{"formula": "ordered Hg0.5Zn0.5Se0.5S0.5", "sg": "R3m", "xc": "HSE06 with spin-orbit coupling", "calculated band gap [eV]": 1.18}
{"formula": "MgMnGe2O6", "sg": "R3", "xc": "r²SCAN+U", "maximum magnetic moment on an individual atom [Bohr magnetons]": 4.14, "saturation magnetic polarisation J_s [T]": 0.00, "energy of the lowest non-ferromagnetic order relative to the ferromagnetic state [meV per magnetic atom]": -3}
{"formula": "Gd3ZnAlS7", "sg": "P6_3", "xc": "Boltzmann equation in r²SCAN", "remark": "without scattering by spins", "r2SCAN anisotropy ratio (max/min) of the lattice thermal conductivity κ_L at 300 K": 1.78, "smallest principal value of the lattice thermal conductivity tensor at 300 K calculated with the r²SCAN functional [W/(m·K)]": 1.16, "κ_l,avg (300 K, phonon BTE, r2SCAN) [W/(m·K)]": 1.46}
{"formula": "Ti6Ga2O(311) surface", "sg": "Fm-3m", "xc": "DFT (r2SCAN)", "specific surface energy [J m-2]": 2.21}
{"formula": "BiIrO4", "sg": "C2/c", "xc": "DFT (r2SCAN)", "density [g cm⁻³]": 10.45, "formation energy with respect to competing phases [meV/atom]": 7, "cohesion energy [eV/atom]": 4.50, "density of states at the Fermi energy [per eV per atom]": 0.28}
{"formula": "Sc4CoPd3", "sg": "P4/mmm", "xc": "DFT (r2SCAN)", "density [g cm⁻³]": 6.69, "formation energy with respect to competing phases [meV/atom]": 7, "cohesion energy [eV/atom]": 4.90, "density of states at the Fermi energy [per eV per atom]": 0.51}
{"formula": "Pb3GeS4", "sg": "Pmn2_1", "xc": "hybrid DFT (HSE06)", "calculated minimum direct band gap [eV]": 1.26}
{"formula": "CsPdBi", "sg": "P2_1/m", "xc": "r²SCAN+rVV10", "heat of formation [eV/atom]": -0.40}
{"formula": "AgCuCdSiTe4", "sg": "I-4", "xc": "hybrid DFT (HSE06)", "calculated minimum direct band gap [eV]": 1.43}
{"formula": "wurtzite GaAs", "sg": "P6_3mc", "xc": "r²SCAN+rVV10", "heat of formation [eV/atom]": -0.43, "measured": "GaAs (F-43m): formation enthalpy -0.4545 eV/atom (298 K, tin solution calorimetry)"}
{"formula": "GdNi3", "sg": "R-3m", "xc": "DFT (r2SCAN)", "r²SCAN fraction of the positive part of CTE(300 K) compensated by modes with γ_i < 0 [%]": 0.00, "mean linear thermal expansion coefficient at 300 K within the full quasi-harmonic approximation (r2SCAN) [ppm/°C]": 11.8}
{"formula": "Mn5Al", "sg": "C2/m", "case": "wavelength: 633, thickness: 10", "xc": "r²SCAN, from the optical spectrum", "plasma frequency of the Drude term [eV]": 2.58}
{"formula": "tetragonal WSi2", "xc": "DFT (r2SCAN)", "minimum plasma frequency over polarization directions [eV]": 2.62, "E_p,mid/E_p,max of the three principal plasma energies": 0.89, "solar absorptivity of a planar surface [%]": 57, "visible light transmission (VLT) at 10 nm film thickness [%]": 26, "quasi-static Q_LSPR (−ε_1/ε_2) at 350 nm": 0.00, "reflectance at 350 nm [%]": 51}
{"formula": "SrZr3N4(0001) surface", "sg": "R-3m", "xc": "DFT (r2SCAN)", "work function Φ [eV]": 3.15}
{"formula": "Sc3MgRu2", "sg": "P4/mmm", "xc": "DFT (PBEsol)", "total magnetic moment per atom [μB per atom]": 0.00}
{"formula": "perovskite GdScO3", "xc": "r²SCAN, at 300 K with vibrations", "mean atomic volume at T = 300 K (r²SCAN, lattice vibrations included) [A^3/atom]": 12.64, "measured": "volume 12.47 Å³/atom (diffraction)"}